Calculated properties

PET-OMat-S (machine-learned potential) gives MgHfZn6 in P4/mmm a stiffness matrix element C44 of 52.98 GPa, a Hill-averaged Poisson ratio of 0.264, a polycrystalline P-wave velocity of 4.192 km s⁻¹, a vt (polycrystal) of 2.375 km s⁻¹ and a Debye temperature derived from elastic moduli of 309.2 K.
GGA-PBEsol predicts that Rb2YScS4 in P-3m1 has a softest optical mode frequency at q = 0 (negative if unstable) of 53.46 1/cm, a Tr(κL)/3 at 300 K of 3.587 W m⁻¹ K⁻¹, a phonon thermal conductivity perpendicular to the c-axis at 300 K of 4.263 W m⁻¹ K⁻¹, a c-axis lattice thermal conductivity at 300 K of 2.235 W m⁻¹ K⁻¹ and a mean phonon thermal conductivity κph at 300 K, excluding phonon-isotope scattering of 3.613 W m⁻¹ K⁻¹.
LDA predicts that ordered In0.125Ga0.875Se0.75S0.25 in P3m1 (at 0.5 GPa) has a computed minimum direct band gap of 0.668 eV.
r²SCAN predicts that Ti4MoPt in P4/mmm has a volume per atom of 16.0 Å³ per atom.
HISS gives ZnCdP4 in Pc (+3% shear strain between [010] and [001]) a computed VBM–CBM gap of 2.39 eV.
rigid-ion Morse (force field) gives Sr3Cr2O6 in I4/mmm a stiffness matrix element C44 of 41.98 GPa, a Hill-averaged Poisson ratio of 0.323, a polycrystalline P-wave velocity of 5.847 km s⁻¹, a vt (polycrystal) of 2.990 km s⁻¹ and a Debye temperature derived from elastic moduli of 412.4 K.
LAK gives Nb2C in P-3m1 (+1.6% biaxial strain in the (10-10) plane) a volume per atom of 15.0 Å³ per atom.
r²SCAN gives Hf5Cu in P4/mmm a density of 12.93 g/cc, a mean nearest-neighbor separation of 2.973 Å, a unit cell dimension a of 3.154 Å, a lattice parameter c of 12.34 Å and a ⟨dNN⟩ (Cu site, 12-fold coordination) of 2.932 Å.
DD-r²SCANH+SOC gives ordered Cd0.8Hg0.2S0.8Te0.2 in Imm2 (+2% biaxial strain in the (001) plane, other dimensions held) a computed VBM–CBM gap of 1.15 eV.
GGA-PBEsol predicts that SrCa2Sb2 in P-3m1 has a stiffness matrix element C13 of 24.88 GPa, a stiffness matrix element C33 of 34.06 GPa, a stiffness matrix element C44 of 25.71 GPa, a Hill-averaged Poisson ratio of 0.276, a polycrystalline P-wave velocity of 3.773 km s⁻¹ and a vt (polycrystal) of 2.099 km s⁻¹.
SevenNet-l3i5+D3(BJ) (machine-learned potential) gives BaGeAs2O8 in C2/m (+1% biaxial strain in the (001) plane, other dimensions held) (remark: without LO-TO splitting) an ω_max(Γ) of 875 1/cm.
MS-PBEl gives MgTi5 in P-6m2 (at 10 GPa) a density of states within about 0.2 eV of the Fermi energy of 0.861 states/eV per atom.
GGA-PBEsol predicts that Sc2OS in R-3m (remark: without LO-TO splitting) has an ω_max(Γ) of 403 1/cm.
r²SCAN+SOC predicts that Li7TaO6 in R3 (-2.25% biaxial strain in the (11-20) plane) has a volume per atom of 8.9 Å³ per atom.
HSE06+D3(BJ) gives ordered HfTe0.75Se0.25 in I4mm (remark: doubtful: it relaxed to a cell whose proportions differ from the given one's by over 8%) a computed VBM–CBM gap of 0.00 eV.
r²SCAN+SOC gives Sr4BiAs in Cmcm a ΔEf of -0.96 eV/atom.
PET-OMat-S+D3(BJ) (machine-learned potential) predicts that Na2CaO2 in P-3m1 has a bulk modulus B of 69 GPa.
LDA predicts that ordered GaAs0.6Sb0.4 in I-4m2 (remark: doubtful: it includes the strain energy of another functional's geometry) has a ΔEf of -0.21 eV/atom.
LDA predicts that VCu3 in P4/mmm has a volume per atom of 11.3 Å³ per atom.
HSE predicts that Ti2N in R-3m (at 8 GPa) has a softest optical mode frequency at q = 0 (negative if unstable) of 239.4 1/cm.
GGA-PBEsol predicts that Ca2Zn3STe4 in R3m has a ΔEf of -0.84 eV/atom.
GGA-PBEsol gives TiMo5Ge2 in P-4m2 a ΔEf of -0.34 eV/atom.
GGA-PBEsol gives CaZnGe in P6_3mc (at 0.5 GPa) (remark: doubtful) a lattice parameter c of 7.350 Å.
LDA predicts that rock salt GaTe (+1.5% biaxial strain in the (001) plane) has a volume per atom of 24.9 Å³ per atom. In experiments on unstrained GaTe (C2/m), the volume is 29.94 Å³/atom (diffraction).
GGA-PBEsol predicts that ordered InAs0.5Sb0.5 in Pmn2_1 has a volume per atom of 31.3 Å³ per atom.
PET-MAD-S 1.6 (machine-learned potential) gives V3Pd2 in I4/mmm a volume per atom of 13.9 Å³ per atom.
optB88-vdW predicts that Rb2SeBr4I2 in C2/m (remark: doubtful) has an effective mass of electrons of 0.32 m_0.
r²SCAN gives PbAu2ZnGa in P3m1 (remark: doubtful: it relaxed to a cell whose proportions differ from the given one's by over 8%) a ΔEf of -0.10 eV/atom.
PET-OMat-S (machine-learned potential) predicts that Ta5Fe in P4/mmm has a bulk modulus B of 194 GPa.
BEEF-vdW predicts that V2Ni3 in I4/mmm has a stiffness matrix element C33 of 283.9 GPa, a stiffness matrix element C44 of 116.6 GPa, a Hill-averaged Poisson ratio of 0.337, a polycrystalline P-wave velocity of 6.089 km s⁻¹, a vt (polycrystal) of 3.017 km s⁻¹ and a Debye temperature derived from elastic moduli of 443.1 K.
GGA-PBEsol predicts that Ta3W2V in P4/mmm has a volume per atom of 16.2 Å³ per atom.
PET-OMAD-S (machine-learned potential) gives ordered Sc0.875Ga0.125N in P4/mmm (remark: without LO-TO splitting) an ω_max(Γ) of 701 1/cm.